Computed values

Q: What does mTASK give for LiNbO3-type MgO$_{3}$Ti in R3c, #161 (remark: doubtful)?
A: The m$_{e}$* is 1.91 m_0.

Task: estimate the DFT-PBEsol result for orthorhombic MoNb$_{2}$Ti in Cmm2, #35 (at the lattice parameters of Nb$_{2}$WMo).
Answer: electron-phonon interaction constant lambda 1.193 and electron mean free path at 300 K 2.154 nm
As measured, unstrained MoNb2Ti (alloy, Im-3m) has an electron–phonon coupling constant of 0.55 (by McMillan's formula, McMillan formula from Tc and Debye temperature).